Simulation summary

formula, symmetry, theory, remark, result, expt.
Ca₃EuN₂H₂, "Pm, No. 6", r²SCAN, -, calculated E_gap 0.17 eV, -
CaPbN₂, "R3̄m, No. 166", HSE, -, calculated E_gap 0.95 eV, -
AlZrGe₂N₅, "R3m, No. 160", r²SCAN, -, net magnetic moment μ 0.00 μB per atom, -
Hf₃TaC₄, "Pm3̄m, No. 221", r²SCAN, -, density 13.13 g cm⁻³; crystal binding energy relative to isolated atoms 8.19 eV/atom; density of states at the Fermi energy 0.18 per eV per atom, -
Co5Al4Si2, Immm, r²SCAN, -, atomic volume 11.6 A^3/atom, -
sulvanite-type Cu₃TaTe₄, -, r²SCAN, -, atomic volume 26.5 A^3/atom, -
Be₃SiB₂, "Ia3̄, No. 206", r²SCAN+rVV10, -, formation energy per atom -0.06 eV/atom, -
LaI₂, "P3̄m1, No. 164", r²SCAN+rVV10, -, density 5.45 g cm⁻³; energy relative to competing phases 72 meV per atom; crystal binding energy relative to isolated atoms 3.96 eV/atom; density of states at the Fermi energy 0.71 per eV per atom, -
Ca₃Rh₂Be₂Si₄, "Immm, No. 71", r²SCAN, -, formation energy per atom -0.66 eV/atom, -
TlNiO₃, "R3, No. 146", r²SCAN, -, net magnetic moment μ 0.00 μB per atom, -
Ra₂BaUO₆, "Fm3̄m, No. 225", r²SCAN, -, density 7.84 g cm⁻³; energy relative to competing phases 64 meV per atom; crystal binding energy relative to isolated atoms 5.90 eV/atom, -
VF₃, "I4/mcm, No. 140", r²SCAN+U, -, atomic volume 13.8 A^3/atom, VF3 (R-3c): volume = 12.95 Å³/atom (diffraction)
SrBi₂O₆, "P3̄1m, No. 162", HSE, -, atomic volume 15.9 A^3/atom, volume = 15.77 Å³/atom (diffraction)
Sr2Rh3Ag, R-3m, GGA-PBEsol, the magnetic order is undecided, net magnetic moment μ 0.00 μB per atom, -
Li₂VOF₄, "Cmcm, No. 63", r²SCAN+U, -, density 2.92 g cm⁻³; energy relative to competing phases 27 meV per atom, -
Ta₂V₂CrOs₃, "Pm, No. 6", r²SCAN, -, net magnetic moment μ 0.16 μB per atom, -